compound & symmetry & case & functional & remark & result & expt. \\
\hline
hexagonal NbTiSi & P$\bar{6}$2m & - & GGA-PBE & - & volume 16.4 A^3/atom & - \\
tetragonal MoCrSr$_{2}$O$_{5}$ & I4mm & - & r²SCAN & - & max. atomic moment 2.30 μB; spontaneous magnetization 0.00 T; unsigned degree of spin polarisation at E$_{F}$ 0.0 %; energy advantage of parallel spin alignment over the best alternative arrangement -35 meV per magnetic atom & - \\
monoclinic VUNaO$_{6}$ & P2$_{1}$/c & - & r²SCAN & - & mass density 5.22 g cm⁻³; ΔE vs. competing phases -14 meV/atom; E$_{coh}$ 5.99 eV atom⁻¹ & - \\
triclinic copper(II) metavanadate (CuV$_{2}$O$_{6}$) & P$\bar{1}$ & - & r²SCAN & - & mass density 3.93 g cm⁻³; ΔE vs. competing phases -10 meV/atom; E$_{coh}$ 5.49 eV atom⁻¹ & - \\
monoclinic Be$_{3}$Rb$_{2}$TeSe$_{3}$ & Cc & - & HSEsol & - & computed energy band gap 3.46 eV & - \\
trigonal Mo$_{2}$Cs$_{3}$Br$_{9}$ & P$\bar{3}$m1 & - & r2SCAN+rVV10 & - & net magnetization 0.00 μ_B/atom & - \\
orthorhombic dipotassium triselenide (K$_{2}$Se$_{3}$) & P2$_{1}$2$_{1}$2 & without spin polarization & r²SCAN & - & volume 30.7 A^3/atom & K2Se3 (Cmc21): volume 30.89 Å³/atom (diffraction) \\
cubic AlPd$_{2}$Li & Fm$\bar{3}$m & - & r²SCAN & - & volume 13.4 A^3/atom & - \\
TaV6Ir & Pm-3 & - & r²SCAN & - & mass density 10.01 g cm⁻³; ΔE vs. competing phases 119 meV/atom; E$_{coh}$ 5.60 eV atom⁻¹; Fermi-level density of states 1.07 per eV per atom & - \\
orthorhombic BiClF$_{8}$ & Cmcm & - & HSE & - & computed minimum direct band gap 4.23 eV & - \\
rhombohedral ScRbO$_{2}$ & R$\bar{3}$m & - & r2SCAN+rVV10 & - & net magnetization 0.00 μ_B/atom & - \\
rhombohedral OsCrPb$_{2}$O$_{6}$ & R$\bar{3}$ & - & r2SCAN+rVV10 & - & mass density 10.40 g cm⁻³; E$_{coh}$ 5.12 eV atom⁻¹ & - \\
rhombohedral In$_{6}$Zn$_{2}$Rh$_{9}$Ba$_{2}$ & R$\bar{3}$m & without spin polarization & r²SCAN & - & shear modulus 48 GPa; Young's modulus 126 GPa & - \\
SrTeO3 & P63mc & - & GGA-PBE & - & volume 22.8 A^3/atom & SrTeO3 (C2): volume 17.89 Å³/atom (295 K, diffraction) \\
triclinic Ca$_{3}$CsI$_{6}$ & P$\bar{1}$ & - & HSE & - & computed minimum direct band gap 1.91 eV; computed band gap with SOC 1.86 eV & - \\
triclinic MoGd$_{2}$LiO$_{6}$ & P$\bar{1}$ & element: Li & derived from the filling of voids (a learned potential's choice of filling) & - & interstitial lithium storage capacity 52 mAh/g & - \\
triclinic Hf$_{3}$Sc$_{2}$Lu$_{2}$O$_{12}$ & P1 & - & GGA-PBE & - & net magnetization 0.00 μ_B/atom & - \\
monoclinic ReTlCl$_{6}$ & C2/c & - & r2SCAN+rVV10 & - & net magnetization 0.25 μ_B/atom & - \\
hexagonal FeNbB & P$\bar{6}$2m & - & r²SCAN & - & incompressibility 239 GPa & - \\
CsCdAuS2 & Cccm & - & HSE & - & computed minimum direct band gap 3.21 eV & - \\
rhombohedral Gd$_{4}$O$_{5}$F$_{2}$ & R$\bar{3}$m & - & r²SCAN & - & mass density 8.08 g cm⁻³; ΔE vs. competing phases 21 meV/atom; E$_{coh}$ 6.82 eV atom⁻¹ & - \\
orthorhombic Zn$_{2}$Ba & Imma & compare: mixture & PBEsol against the same mixture & - & PBEsol energy relative to the mixture of competing phases 12 meV/atom & - \\
LaBiThSe2 & Pnma & - & r2SCAN+rVV10 & - & volume 29.4 A^3/atom & - \\
hexagonal AlZnSc & P6$_{3}$mc & - & r²SCAN & - & formation energy per atom -0.49 eV atom⁻¹ & - \\
cubic InCuFe$_{6}$H$_{2}$ & Fm$\bar{3}$m & - & r²SCAN & - & max. atomic moment 2.44 μB; spontaneous magnetization 1.67 T; unsigned degree of spin polarisation at E$_{F}$ 29 %; energy advantage of parallel spin alignment over the best alternative arrangement 154 meV per magnetic atom & - \\
U3N2Se2 & R-3m & - & GGA-PBE & - & max. atomic moment 2.27 μB; spontaneous magnetization 0.05 T; unsigned degree of spin polarisation at E$_{F}$ 24 %; energy advantage of parallel spin alignment over the best alternative arrangement -10 meV per magnetic atom & - \\
rhombohedral calcium carbonate (CaCO$_{3}$) & R32 & - & r²SCAN & - & formation energy per atom -2.41 eV atom⁻¹ & CaCO3 (limestone (calcite), R-3c): formation enthalpy -1206.9 kJ/mol (298.15 K) \\
tetragonal TiCrO$_{4}$ & I$\bar{4}$m2 & - & r2SCAN+rVV10 & - & mass density 4.17 g cm⁻³; E$_{coh}$ 6.06 eV atom⁻¹; Fermi-level density of states 0.18 per eV per atom & - \\
hexagonal Co$_{3}$FeY$_{2}$ & P6$_{3}$/mmc & - & GGA-PBEsol & the magnetic order is undecided & net magnetization 0.73 μ_B/atom & - \\
orthorhombic GaMnF$_{3}$ & Cmcm & - & r2SCAN+U & - & mass density 3.94 g cm⁻³; ΔE vs. competing phases 186 meV/atom & - \\
lithium fluoride (LiF) & - & - & GGA-PBEsol & - & net magnetization 0.00 μ_B/atom & - \\
La2CoCuI & P-6m2 & - & r²SCAN & - & net magnetization 0.00 μ_B/atom & - \\